Calculated properties

At the vdW-DF2 level, Nb₂C (No. 164) (biaxially strained by -1% in the (112̄0) plane) shows a mean density of states in a window of roughly ±0.2 eV centred on EF of 0.436 states/eV per atom, an average band velocity magnitude at EF of 2.955 10⁵ m/s, a total energy per atom referenced to zero strain of 3.934 meV per atom and a mean in-plane stress (negative in compression) of -4.150 GPa.

At the r2SCAN level, YLa₂O₂ (No. 139) shows a mean density of states in a window of roughly ±0.2 eV centred on EF of 1.019 states/eV per atom.

At the TM level, CrB-type YSi shows a mean density of states in a window of roughly ±0.2 eV centred on EF of 0.512 states/eV per atom and an average band velocity magnitude at EF of 4.556 10⁵ m/s.

According to optB88-vdW, Cr₃V₃Ge₂ (No. 155) has a mean density of states in a window of roughly ±0.2 eV centred on EF of 0.512 states/eV per atom.

At the SG4 level, CaLaAlSn (Amm2) shows a mean density of states in a window of roughly ±0.2 eV centred on EF of 0.611 states/eV per atom and an average band velocity magnitude at EF of 2.946 10⁵ m/s.

At the N12-SX level, AuS (No. 194) shows a mean density of states in a window of roughly ±0.2 eV centred on EF of 0.487 states/eV per atom and an average band velocity magnitude at EF of 7.267 10⁵ m/s.

At the rVV10+U level, CuOsO₃ (No. 148) (remark: doubtful: a missing or small moment may come from starting with too little spin, or none) shows a mean density of states in a window of roughly ±0.2 eV centred on EF of 0.771 states/eV per atom.

According to r²SCAN+rVV10, Co₂MoTi₃Si₃ (No. 38) (biaxially strained by -2% in the (001) plane) has a mean density of states in a window of roughly ±0.2 eV centred on EF of 0.514 states/eV per atom.

According to HISS, GaInFe₆B (No. 174) (spin polarization neglected) has a mean density of states in a window of roughly ±0.2 eV centred on EF of 0.209 states/eV per atom.

According to LDA, Hf2Nb2C3 (C2/m) has a mean density of states in a window of roughly ±0.2 eV centred on EF of 0.311 states/eV per atom.

At the LDA level, ZnNi (No. 221) (in the unit cell of NiNb) shows a mean density of states in a window of roughly ±0.2 eV centred on EF of 0.669 states/eV per atom, an average band velocity magnitude at EF of 4.450 10⁵ m/s and a max. atomic spin moment ms of 0.000 μB.

According to r2SCAN, Fe3Si (Fm-3m) (-2.4% uniaxial strain along [001]) has a mean density of states in a window of roughly ±0.2 eV centred on EF of 0.652 states/eV per atom, an average band velocity magnitude at EF of 4.451 10⁵ m/s, a spin polarization around the Fermi energy of -45.28 % and a max. atomic spin moment ms of 2.705 μB. Measurements on unstrained Fe3Si (DO3 ordered, Fm-3m) find an ordered moment of 1.35 μB (for Fe, polarized neutron diffraction).

According to r2SCAN, NbSc₂Sb (No. 40) has a mean density of states in a window of roughly ±0.2 eV centred on EF of 0.923 states/eV per atom.

At the r2SCAN level, In₃P₂Sb (No. 139) (P = 2 GPa) shows a mean density of states in a window of roughly ±0.2 eV centred on EF of 0.473 states/eV per atom.

At the r²SCAN+rVV10 level, PdAuSn6 (R-3) shows a mean density of states in a window of roughly ±0.2 eV centred on EF of 0.404 states/eV per atom.

At the HSE12s level, Sc4PtAg2Ga (R-3m) shows a mean density of states in a window of roughly ±0.2 eV centred on EF of 0.535 states/eV per atom.

According to HISS+SOC, Rh3IrAl4 (P4/mmm) has a mean density of states in a window of roughly ±0.2 eV centred on EF of 0.146 states/eV per atom.

According to r2SCAN, In₃As₂Sb (No. 164) (uniaxial strain ∥ [0001]: -1.2%) has a mean density of states in a window of roughly ±0.2 eV centred on EF of 0.442 states/eV per atom, a total energy per atom referenced to zero strain of 0.854 meV per atom and a uniaxial stress (+ tensile, − compressive) of -0.747 GPa.

According to LDA, Ti₂SiWC₄ (No. 156) has a mean density of states in a window of roughly ±0.2 eV centred on EF of 0.274 states/eV per atom.

According to r2SCAN, MoZrN₂ (No. 166) has a mean density of states in a window of roughly ±0.2 eV centred on EF of 0.501 states/eV per atom and an average band velocity magnitude at EF of 4.893 10⁵ m/s.

According to vdW-DF-C09, AlPtCoTi (No. 51) (uniaxial strain ∥ [010]: +1.5%) has a mean density of states in a window of roughly ±0.2 eV centred on EF of 0.713 states/eV per atom.

At the r2SCAN level, TaW3C2N2 (Cm) (-1.6% uniaxial strain along [001]) shows a mean density of states in a window of roughly ±0.2 eV centred on EF of 0.199 states/eV per atom, a total energy per atom referenced to zero strain of 5.638 meV per atom and a uniaxial stress (+ tensile, − compressive) of -10.88 GPa.

According to HSE06, Ir₈Fe (No. 139) (biaxially strained by +2% in the (001) plane) has a mean density of states in a window of roughly ±0.2 eV centred on EF of 0.706 states/eV per atom, a spin polarization around the Fermi energy of 17.19 % and a max. atomic spin moment ms of 3.627 μB.

According to PBEsol, Zr2Ta2C3 (C2/m) (at 4.5 GPa) has a mean density of states in a window of roughly ±0.2 eV centred on EF of 0.284 states/eV per atom.